Computed values

Hf2Zr4RuSn2 [Amm2] | MACE-MPA-0 (machine-learned potential) (remark: doubtful: it relaxed to a cell whose proportions differ from the given one's by over 8%) | B<sub>0</sub>: 110 GPa
rhombohedral silver indium selenide (AgInSe<sub>2</sub>) [R-3m], +3.6% shear strain between [0001] and [11-20] | PET-MAD-S 1.6 (machine-learned potential) | E(ε) − E(0): 1.544 meV/atom | shearing stress: 0.627 GPa
NbW6Al [P4/mmm], +2.4% biaxial strain in the (001) plane, other dimensions held | r2SCAN meta-GGA | mean distance to the closest neighbouring atom: 2.790 Å | shortest center-to-vertex distance in the Nb coordination polyhedron: 2.785 Å | longest Nb bond length in the first coordination shell: 2.785 Å
tetragonal CrMoS<sub>4</sub>Cl [P4/nmm] | r2SCAN+rVV10 | B<sub>0</sub>: 36 GPa
tetragonal Sc<sub>2</sub>VAsO<sub>8</sub> [I-4] | HSE06+BSE (remark: doubtful: the result may have an error that comes from the set-up or the analysis) | lowest optically allowed excitonic transition energy: 3.487 eV
monoclinic VNbO<sub>4</sub> [P2<sub>1</sub>/m], +2.25% shear strain between [001] and [100] | HSE06 hybrid DFT | maximum spin magnetic moment on a single atom: 1.724 μB
cubic Mo<sub>3</sub>W<sub>5</sub> [Im-3m], on the lattice of Nb3W5 | r2SCAN meta-GGA | mean distance to the closest neighbouring atom: 2.781 Å | mean Mo-site bond distance (CN = 8): 2.781 Å
monoclinic MgHg<sub>2</sub>Zn<sub>3</sub>Te<sub>6</sub> [Cm] | DFT (PBEsol) | volume: 31.0 A^3/atom
monoclinic In<sub>2</sub>SeS [P2<sub>1</sub>/m] | r2SCANh | calculated direct band gap: 1.499 eV
triclinic Ca<sub>2</sub>IrBiO<sub>6</sub> [P-1], on the lattice of Sr2IrBiO6 | r2SCAN meta-GGA (remark: doubtful) | total magnetic moment per atom: 0.20 μB/atom
rhombohedral lanthanum yttrium oxide (LaYO<sub>3</sub>) [R-3], R-3 order with 50% unlike pairs | SevenNet-l3i5+D3(BJ) (machine-learned potential) (remark: doubtful: a label or description may not fit the structure that was computed) | energy difference ΔE with respect to the R-3 arrangement having 61% dissimilar-atom pairs: 25.46 meV/atom
orthorhombic MgFe<sub>2</sub>O<sub>3</sub> [Immm] | DFT (PBEsol) | near-Fermi-level density of states (DOS, window half-width ≈ 0.4 eV): 0.453 states/eV per atom | spin polarization P close to the Fermi level: -78.03 % | maximum spin magnetic moment on a single atom: 3.572 μB
Al8P5As3 [Pm] | DFT (PBEsol) | B<sub>0</sub>: 81 GPa
tetragonal WTi<sub>8</sub> [I4/mmm] | r2SCAN meta-GGA | formation energy from the elements: 0.09 eV/atom
FeS [P-6m2], at 3 GPa | r2SCAN meta-GGA (remark: not the ground state) | near-Fermi-level density of states (DOS, window half-width ≈ 0.2 eV): 0.493 states/eV per atom | average v<sub>F</sub>: 2.547 10⁵ m/s | spin polarization P close to the Fermi level: -7.63 % | maximum spin magnetic moment on a single atom: 3.466 μB [observed: FeS (P-62c) at ambient pressure: ordered moment = 3.21 μB (for Fe)]
triclinic Hg<sub>2</sub>SnGeSb<sub>3</sub>P [P1] | DFT (PBEsol) | longest Sb bond length in the first coordination shell: 2.850 Å